Simulation summary

r2SCAN+rVV10 gives Hf₃SbN (space group Cmcm) a volume of 17.3 Å³ per atom.
DFT (r2SCAN) predicts that Zn2PbSb2 (space group I4cm) has a volume of 25.9 Å³ per atom.
DFT (r2SCAN) gives CrHfN₂ (space group R-3m) a volume of 10.2 Å³ per atom.
DFT (r2SCAN) predicts that LaAuAs (space group P6₃/mmc) has a volume of 24.1 Å³ per atom.
DFT (PBE) predicts that Co₃NiN (space group Pm-3m) has a volume of 10.3 Å³ per atom.
DFT (PBE) predicts that LaRh₂Tl (space group P6₃/mmc) has a volume of 21.2 Å³ per atom.
r2SCAN+rVV10 predicts that Cs₂CrPS₅ (space group P2₁/m) has a volume of 29.8 Å³ per atom.
r2SCAN+rVV10 gives KBiThS₄ (space group Cmc2₁) a volume of 27.6 Å³ per atom.
DFT (PBE) predicts that ordered Sr₀.₅Ca₀.₅ (space group Pm-3m) has a volume of 47.8 Å³ per atom.
DFT (r2SCAN) gives Ba4Cu3TeO12 (space group C2/m) a volume of 13.4 Å³ per atom.
DFT (PBE) predicts that Li5Si2 (space group R-3m) has a volume of 14.2 Å³ per atom.
DFT (r2SCAN) gives rutile-type ZrO2 (space group P42/mnm) a volume of 12.9 Å³ per atom. As measured, ZrO2 (P21/c) has a volume of 11.73 Å³/atom (298 K, diffraction).
DFT (r2SCAN) predicts that K₃RuO₄ (space group I-42m) has a volume of 19.1 Å³ per atom.
DFT (r2SCAN) gives CsCuF₆ (space group R-3m) a volume of 17.1 Å³ per atom.
DFT (PBE) gives Tl2TeCl6 (space group Fm-3m) a volume of 31.2 Å³ per atom. Experiment gives Tl2TeCl6 (Fm-3m) a volume of 28.68 Å³/atom (diffraction).
rev-vdW-DF2 gives LiSbS2 (space group Cm) a volume of 21.0 Å³ per atom.
DFT (r2SCAN) predicts that PdP₂ (space group C2/c) has a volume of 17.0 Å³ per atom.
r2SCAN+D4 gives H₃PO (space group R3m) a volume of 11.4 Å³ per atom.
DFT (r2SCAN) predicts that Co3Pt (space group Pmmn) has a volume of 12.0 Å³ per atom.
r2SCAN+U predicts that Rb₂NaNiF₆ (space group I4/mmm) has a volume of 14.5 Å³ per atom.
DFT (PBE) gives IrPb₂ (space group I4/mmm) a volume of 25.0 Å³ per atom.
r2SCAN+U predicts that LiNi₃O₄ (space group Immm) has a volume of 8.8 Å³ per atom.
DFT (PBE) predicts that Fe₂WO₆ (space group P4₂/mnm) has a volume of 10.8 Å³ per atom. Measurements on Fe2WO6 (Pbcn) find a volume of 10.59 Å³/atom (diffraction).
DFT (r2SCAN) gives MgPtAu₄ (space group Amm2) a volume of 16.8 Å³ per atom.
HSEsol predicts that KYTe₂ (space group R-3m) has a volume of 34.5 Å³ per atom.
DFT (r2SCAN) predicts that SrFeIO6 (space group P312) has a volume of 13.9 Å³ per atom.
DFT (r2SCAN) predicts that ordered Cs₀.₅Rb₀.₅Au (space group Fm-3m) has a volume of 36.9 Å³ per atom.
r2SCAN+rVV10 predicts that Ca₇Sb₃ON (space group Cmmm) has a volume of 24.2 Å³ per atom.
DFT (r2SCAN) gives BaPt₂Cd₇ (space group P6/mmm) a volume of 22.7 Å³ per atom.
DFT (r2SCAN) predicts that LiYTe₂ (space group Pnma) has a volume of 29.0 Å³ per atom.
r2SCAN+rVV10 predicts that BaPtH6 (space group R-3m) has a volume of 11.6 Å³ per atom.
DFT (r2SCAN) predicts that Fe₆BeAs (space group Fm-3m) has a volume of 11.7 Å³ per atom.